DFT results

Task: estimate the DFT-r2SCAN result for the Sr-Cu-Ga compound Sr2CuGa3 (P6/mmm).
Answer: E_form -0.43 eV/atom

Q: What does Boltzmann equation in r²SCAN+rVV10 give for hexagonal antiperovskite Ba3SbN (P6_3/mmc)?
A: The ratio of coherence conductivity κc to total lattice thermal conductivity κL at 300 K (BTE with the r2SCAN functional) is 9.11 %, the ratio of maximum to minimum directional lattice thermal conductivity at 300 K from the Boltzmann transport equation with the r2SCAN functional is 3.08, the lattice thermal conductivity along the least conductive direction at 300 K (BTE, r2SCAN) is 0.87 W/(m·K), the average frequency-normalised phonon linewidth at 300 K (Boltzmann transport, r2SCAN) is 4.59 % and the average lattice thermal conductivity at 300 K from the Boltzmann transport equation with r2SCAN is 1.47 W/(m·K).

Task: estimate the Boltzmann equation in r²SCAN result for BaSrCeZrO6 (P2_1) (temperature: 300).
Answer: average lattice thermal conductivity at 300 K from the Boltzmann transport equation with r2SCAN 2.00 W/(m·K), lattice thermal conductivity along the least conductive direction at 300 K (BTE, r2SCAN) 1.97 W/(m·K), ratio of maximum to minimum directional lattice thermal conductivity at 300 K from the Boltzmann transport equation with the r2SCAN functional 1.02, mode-averaged phonon linewidth normalized by frequency at 300 K with the r2SCAN meta-GGA 4.5 % and ratio of coherence conductivity κc to total lattice thermal conductivity κL at 300 K (BTE with the r2SCAN functional) 26.59 %

Q: What does DFT-r2SCAN give for Li2SrZn2Si2 (R-3m)?
A: The B0 is 49 GPa.

Task: estimate the a fit to the RPA's screening (on r²SCAN's bands) result for La2Hf2O5S2 (I4/mmm).
Answer: inverse screening length 1.34 Å⁻¹

Q: What does DFT-r2SCAN give for barium zinc nitride (Ba2ZnN2) (I4/mmm)?
A: The calculated band gap Eg is 0.72 eV.

Task: estimate the DFT-HSE06 result for LiSrLaF6 (P-6).
Answer: calculated band gap Eg 9.47 eV

Task: estimate the BEEF-vdW against the same mixture relaxed again result for CaAg2(CO3)2 (P-1) (compare: mixture) (remark: relaxed again to a volume 10% larger than its try's).
Answer: BEEF-vdW decomposition energy ΔEd (compound minus competing-phase mixture) 16 meV atom⁻¹

Task: estimate the DFT-HSE06 result for lutetium tungsten oxide (Lu2WO6) (P2/c).
Answer: volume per atom 12.0 Å^3/atom
Measurements on it find a volume of 11.96 Å³/atom (300 K, diffraction).

Q: What does DFT-r2SCAN give for sodium tantalum nitride (NaTaN2) (I-42d)?
A: The total magnetic moment per atom is 0.00 μB per atom.

Q: What does r²SCAN+rVV10 give for Hf2Zr3Ge2Sb2 (Cmcm)?
A: The total magnetic moment per atom is 0.00 μB per atom.

Task: estimate the perturbation theory (r²SCAN) result for Ba3As2P (P-62m).
Answer: electronic contribution to the dielectric constant as entered in AMSET 7.3

Q: What does DFT-r2SCAN give for Y3AlC (Pm-3m)?
A: The B0 is 84 GPa.

Task: estimate the DFT-r2SCAN result for a BaMg3GeN4(40-1) slab (Cm) (remark: may be polar).
Answer: surface energy per unit area 1.28 J/m^2

Q: What does DFT-PBEsol give for indium gallium telluride (InGaTe3) (Cc)?
A: The G-modulus is 14 GPa and the modulus of elasticity in tension is 35 GPa.

Task: estimate the DFT-r2SCAN result for Mg3Ge2O5(OH)4 (P31m).
Answer: total magnetic moment per atom 0.00 μB per atom